Computed values

G0W0 from r2SCAN gives Rb₃Sb₂Br₉ in P-3m1, #164 (based on the r²SCAN-rVV10 crystal structure) a theoretical lowest direct bandgap of 3.13 eV. Measurements on it find an optical gap of 2.48 eV (at an unstated temperature).

AM05 gives zinc-blende gallium arsenide in F-43m, #216 (remark: without LO-TO splitting) a highest-frequency Γ mode without LO–TO splitting of 261 cm-1. Experiment gives it a highest zone-centre phonon of 267.5 cm⁻¹ (zone-centre TO phonon).

SCAN predicts that LiCrGe₂O₆ in P2₁/c, #14 has a spin contribution to the Cr magnetic moment of 2.36 μB. In experiments on LiCrGe2O6 (P21/c), the ordered moment is 2.33 μB (for Cr).

mBJ gives sillenite-type bismuth silicon oxide (with r2SCAN cell and atomic positions) a theoretical energy gap of 3.59 eV. Experimentally, Bi12SiO20 (I23) has a band gap of 3.25 eV (298 K).

hybrid DFT (HSE06) gives Ti2AlC MAX phase in P63/mmc a compression modulus of 152 GPa. In experiments on it, the bulk modulus is 144 GPa (MAX phase).

PBE+D3 gives lithium tetraborate (Li₂B₄O₇) in I4₁cd, #110 a unit-cell parameter a of 9.467 Å and a cell parameter along the c axis of 10.440 Å. In the lab, it shows a = 9.479 Å.

RPBE predicts that YNiC₂ in Amm2, #38 has a volume of 12.5 Å³ per atom.

DFT (r2SCAN) gives tetragonal rubidium dihydrogen phosphate a theoretical energy gap of 6.20 eV.

r2SCAN0 gives iron disilicide (FeSi₂) in Cmce, #64 a spin contribution to the Fe magnetic moment of 1.37 μB.

revPBE gives double perovskite Ba2MgWO6 in Fm-3m an E_f of -2.57 eV per atom.

r2SCAN+D4 predicts that Na₂MnGe₂Se₆ in I4/mcm, #140 has a volume of 26.1 Å³ per atom. As measured, Na2MnGe2Se6 (I4/mcm) has a volume of 26.19 Å³/atom (153 K, diffraction).

hybrid DFT (HSE06) predicts that ordered Ba₀.₉Sr₀.₁TiO₃ in P4, #75 has a volume of 12.8 Å³ per atom.

DFT (r2SCAN) gives orthorhombic CsPbBr3 in Pnma an elastic stiffness coefficient c33 of 20.5 GPa, an elastic stiffness coefficient c44 of 5.9 GPa and an elastic stiffness coefficient c66 of 6.9 GPa.

DFT (r2SCAN) predicts that CaTiSiO5 in C2/c has a cohesion energy of 6.51 eV per atom.

vdW-DF3-opt2 gives CaAl₂Si₂O₇(OH)₂·H₂O in Cmcm, #63 a theoretical lowest direct bandgap of 5.23 eV.

DFT (PBE) predicts that mercurous fluoride (HgF) in I4/mmm, #139 has a theoretical energy gap of 2.09 eV.

B3LYP predicts that tetragonal BaTiO3 in P4mm (on the r2SCAN structure) has a theoretical energy gap of 3.62 eV. As measured, it has a band gap of 3.3 eV (n-type).

hybrid DFT (HSE06) gives layered LiVO₂ a spin contribution to the V magnetic moment of 1.49 μB.

optB88-vdW predicts that CaPtO₃ in Cmcm, #63 has an elastic stiffness coefficient c33 of 309 GPa, an elastic stiffness coefficient c44 of 67.3 GPa and an elastic stiffness coefficient c66 of 85.3 GPa.

PBE+D3 predicts that fcc silver has a vL of 3.87 km/s, a transverse sound speed cT of 1.82 km/s and a Debye temperature (ΘD) of 234 K. As measured, Ag (Fm-3m) has a longitudinal speed of sound of 3.7 km/s (isotropic material), a transverse speed of sound of 1.6 km/s (isotropic) and a Debye temperature of 215 K (fcc, 298 K).

r2SCAN+D4 gives double perovskite Sr₂CaWO₆ in P2₁/c, #14 a volume of 13.8 Å³ per atom. In experiments on it, the volume is 13.84 Å³/atom (293 K, diffraction).

DFT (PBE) predicts that L21 Co₂TiAl has a magnetization M of 0.25 μ_B/atom. Experiment gives Co2TiAl (Fm-3m) a saturation moment per atom of 0.185 μB (L2_1 Heusler).

r2SCAN0 predicts that Gd5Si3 in P63/mcm has a volume of 25.7 Å³ per atom. As measured, it has a volume of 25.19 Å³/atom (diffraction).

DFT-LDA gives full-Heusler Co₂TiGa a volume of 11.5 Å³ per atom. Measurements on Co2TiGa (Fm-3m) find a volume of 12.47 Å³/atom (diffraction).

revPBE gives FeTe2O5Br in P21/c (remark: it relaxed far from the starting structure; in its own antiferromagnetic order) a magnetization M of 0.00 μ_B/atom.

HSE06 with spin-orbit coupling gives wurtzite beryllium oxide in P6₃mc, #186 (with r2SCAN cell and atomic positions) a theoretical energy gap of 9.57 eV. As measured, it has a band gap of 10.6 eV (wurtzite).

r2SCAN+rVV10 with independent particles and HSE06's gap, where absorption reaches 1 per μm gives Li₂In₂SiSe₆ in Cc, #9 (based on the r²SCAN-rVV10 crystal structure) a theoretical optical (excitonic) gap of 2.72 eV. As measured, it has a band gap of 2.54 eV (powder).

rev-vdW-DF2 predicts that tetraindium triselenide (In₄Se₃) in Pnnm, #58 has a theoretical energy gap of 0.07 eV. In the lab, it shows a band gap of 0.65 eV.

r2SCAN+D3 gives HfGeO4 in I41/a a unit-cell parameter a of 4.845 Å and a cell parameter along the c axis of 10.487 Å. Experimentally, it has a = 4.862, c = 10.497 Å (diffraction).

PBE+D3 gives Li2O in Fm-3m a compression modulus of 90 GPa. Experimentally, Li2O (Fm-3m) has a bulk modulus of 82 GPa (300 K, from elastic constants by inelastic neutron scattering).

DFT (r2SCAN) gives BaCoF₄ in Cmc2₁, #36 an E_f of -3.23 eV per atom.

hybrid DFT (HSE06) predicts that molybdenum pentafluoride (MoF₅) in C2/m, #12 (remark: it relaxed far from the starting structure) has a unit-cell parameter a of 10.376 Å, a unit cell dimension b of 14.674 Å, a cell parameter along the c axis of 6.091 Å and a lattice parameter β of 87.48 °. Measurements on MoF5 (C2/m) find a = 9.65, b = 14.245, c = 5.31 Å (293 K, powder XRD, on the paper's own axes).